| Compound | Space group | System | Method | Result | lab value |
|---|---|---|---|---|---|
| Ni7Si | Fm-3m | +1.2% uniaxial strain along [111] | DFT (PBEsol) | average volume per atom 10.4 A^3/atom | - |
| AlGaS₂Te | P4₃, No. 78 | - | HSE06 hybrid DFT | calculated electronic band gap 3.25 eV | - |
| alpha-disodium carbonate | - | -1% isotropic strain within the (0001) plane | HSE06 hybrid DFT | lattice constant a 5.166 Å; unit-cell parameter c 6.348 Å; volumetric mass density 2.399 g/cc; mean nearest-neighbour distance 1.673 Å; min. Na–1NN distance 2.328 Å; largest Na–ligand distance in the first coordination shell 2.592 Å | unstrained Na2CO3 (C2/m): density = 2.532 g/cm³ (at STP); unstrained Na2CO3 (α, Na2SO4(I) type, P63/mmc): a = 5.22, c = 6.75 Å (high-temperature hexagonal phase) |
| TiNiSi₂ | Pmmm, No. 47 | using the TiPtSi₂ cell parameters | DFT (PBEsol) | magnetization M 0.00 μB/atom | - |
| V₂CO | P6₃/mmc, No. 194 | - | HSE06 hybrid DFT | average volume per atom 9.0 A^3/atom | - |
| Nb₂O₅ (diniobium pentoxide) | Pbam, No. 55 | - | r2SCAN meta-GGA | average volume per atom 17.1 A^3/atom | Nb2O5 (C2/c): volume = 11.91 Å³/atom (diffraction) |
| TiNi₂In | P4/mmm, No. 123 | - | BEEF-vdW | average volume per atom 14.9 A^3/atom | - |
| Sc₅As₄Se | Immm, No. 71 | - | DFT (PBEsol) | DOS near EF (about ±0.2 eV) 0.202 states/eV per atom | - |